Computed values

[DFT-r2SCAN] Sr2SnTiO6 (P4mm) (remark: doubtful: it includes the strain energy of another functional's geometry): formation energy = -2.99 eV/atom
[DFT-r2SCAN] K₂TaVO₆ (potassium tantalum vanadium oxide) (No. 123) (remark: doubtful: the gap is so narrow that the bands may be inverted): electron effective mass = 0.37 m_e
[SevenNet-0 (machine-learned potential)] In₂AlAs₂Sb (No. 156), under 4 GPa: lowest optical phonon at the zone centre (negative if imaginary) = 29.80 cm⁻¹
[DFT (LDA)] In₂PI (No. 187): hole mass (harmonic mean over directions) = 5.068 m_e
[SevenNet-l3i5 (machine-learned potential)] Hf₂TiO₆ (hafnium titanium oxide) (No. 71) (remark: without LO-TO splitting): highest zone-center phonon = 645 cm-1
[r²SCAN+rVV10] K₂TeCl₃Br₃ (No. 160) (remark: doubtful): electron effective mass = 0.44 m_e
[MS2] SnO₂ (tin oxide) (No. 180), under 4 GPa: volume = 20.8 Å³/atom [lab value: SnO2 (P42/mnm) at ambient pressure: volume 11.92 Å³/atom (diffraction)]
[DFT-PBEsol] intermetallic TiNbCu₄ (No. 216): formation energy = 0.04 eV/atom